Computed values

cubic MgErCu2 [Fm-3m] | r²SCAN (remark: not the ground state) | Debye temperature from elastic constants 246.2 K
Mo3Pt2Cu3 [R32] | MACE-MPA-0 (machine-learned potential) | B_0 240 GPa
monoclinic Pb2HgO2Cl2 [C2/m], -1.2% (010) biaxial strain | DSH | energy at which optical absorption first reaches 10 per micrometre 4.581 eV | reflectivity at 589 nm 14.19 % | index of refraction n for 589 nm light 2.209 | absorption index k at 589 nm 0.000 | index of refraction n for 193 nm light 2.586 | absorption index k at 193 nm 1.315
Hg2Zn5S5Se2 [R3m], +0.8% biaxial strain in the (0001) plane | PBEsol | mean atomic volume 22 Å³/atom
rhombohedral CIn4Cl6O [R3m], at 1 GPa | r2SCAN+D3(BJ) | mean atomic volume 27 Å³/atom
monoclinic HfGeO4 [Pc], at the lattice parameters of HfZrO4 | PBEsol | average electron effective mass 0.45 m_e
Al8P7As [Fmm2] | HSE06 (remark: doubtful: it includes the strain energy of another functional's geometry) | formation energy -0.7 eV atom⁻¹
A-type Y2O3 [P-3m1] | AM05 | calculated band gap 4.1 eV [experiment: Y2O3 (Ia-3): optical gap 5.61 eV (polycrystal, Tauc analysis of the UV absorption edge)]
hexagonal NbC [P-6m2] | BEEF-vdW | N(E) within ~0.2 eV of E_F 0.852 states/eV per atom | mean magnitude of the group velocity on the Fermi surface 3.508 10⁵ m/s
tetragonal LaZrPd6 [P4/mmm] | MACE-MPA-0 (machine-learned potential) (remark: without LO-TO splitting) | highest optical phonon frequency at Γ 195 cm^-1
tetragonal Sn2TeO5 [P-42_1c] | PBEsol | lowest zone-centre optic mode frequency (negative when imaginary) 29.22 cm^-1
orthorhombic InS [Pnnm], +3.38% shear deformation between [010] and [100] | PBEsol | energy at which optical absorption first reaches 10 per micrometre 1.762 eV | reflectivity at 589 nm 36.08 % | index of refraction n for 589 nm light 3.928 | absorption index k at 589 nm 0.543 | index of refraction n for 193 nm light 1.732 | absorption index k at 193 nm 2.192